Simulation summary

crystal & symmetry & system & functional & remark & E_form [eV per atom] & observed \\
\hline
Ge2Bi2Te5 & P1 & P1 chemical order, 56% hetero-pairs & PET-OMat-S (machine-learned potential) & - & -0.12 & Ge2Bi2Te5 (P-3m1): formation enthalpy = -210 kJ/mol (powder, 298 K, EMF of concentration cells) \\
Ta2GaC & R-3m & - & r2SCAN+SOC & doubtful: it includes the strain energy of another functional's geometry & -0.50 & - \\
Li2GeTe3 & Imm2 & - & DFT (r2SCAN) & - & -0.61 & - \\
TaIr5 & C2/m & - & BLYP & - & -0.37 & - \\
Zr8NiRuGa2 & P422 & - & MACE-MPA-0 (machine-learned potential) & - & -0.40 & - \\
CaZnTi4O8 & Amm2 & - & hybrid DFT (HSE06) & - & -2.78 & - \\
AuAlO2 & I-42d & - & rev-vdW-DF2 & - & -1.75 & - \\
Ba2Cd2As2O & I4/mmm & - & MS-PBEl & doubtful: it includes the strain energy of another functional's geometry & -0.95 & - \\
In6NP3As2 & Pm & - & MACE-MPA-0+D3(BJ) (machine-learned potential) & - & -0.10 & - \\
MgZrRuRh & P-43m & - & PET-MAD-S 1.6 (machine-learned potential) & - & -0.62 & - \\
Pb2Ca2Sb2Se & I4/mmm & - & DFT (LDA) & doubtful: it includes the strain energy of another functional's geometry & -0.50 & - \\
MgPd5Al4 & P4/mmm & - & r2SCAN-L & - & -0.80 & - \\